Simulation summary

At the r²SCAN+rVV10 level, Na4PmTb3Te8 [R-3m] shows an electron density of states mass of 1.1 m_e, an effective density of conduction states at 300 K of 2.9e+19 per cm³, a distance to the next conduction band of 0.00 eV, a hole mass of 0.53 m_e, a hole density of states mass of 1.1 m_e and an effective density of valence states at 300 K of 2.7e+19 per cm³. At the r2SCAN meta-GGA level, PdYb2Ge6 [No. 64] shows a volume of 20 Å³ per atom. Experiment gives PdYb2Ge6 (Cmce) a volume of 19.70 Å³/atom (293 K, diffraction). According to r²SCAN+U, Mn3O5F [No. 2] has an electrons per atom (filled shells, Mn 3d) of 4.8, a band centre from the Fermi level (filled shells, Mn 3d) of -4.82 eV, an electrons per atom (filled shells, O 2p) of 5.0, a band centre from the Fermi level (filled shells, O 2p) of -3.98 eV, an electrons per atom (filled shells, F 2p) of 5.6 and a band centre from the Fermi level (filled shells, F 2p) of -6.06 eV. According to HSE06 hybrid DFT, In8Ba8O19 [No. 8] has a calculated band gap of 2.5 eV. According to r²SCAN+rVV10 shifted to the HSE06 gap, Ce2GeAt2 [P-3m1] has a refractive index at long wavelengths of 3.18, an electronic permittivity of 10.1, a refractive index at 589 nm of 3.10, a birefringence at long wavelengths of 0.491, a birefringence at 589 nm of 0.756 and an onset of direct absorption at 1 per μm of 0.74 eV. At the r2SCAN meta-GGA level, MgAs2O4 [No. 135] shows a gap slope with pressure of 9.8 meV/GPa, a calculated gap slope with log volume of -0.61 eV, a calculated least direct gap slope with log volume of -0.61 eV and a hydrostatic bulk modulus of 62.5 GPa. According to r2SCAN meta-GGA, Pt2CaSi3 [No. 12] has a nearest neighbours (Pt–Si) of 2.39 Å, a nearest neighbours (Si–Si) of 2.44 Å, a nearest neighbours (Ca–Si) of 3.03 Å and a nearest neighbours (Ca–Pt) of 3.09 Å. According to r²SCAN+U, UCsCl4 [No. 15] has a volume of 35 Å³ per atom.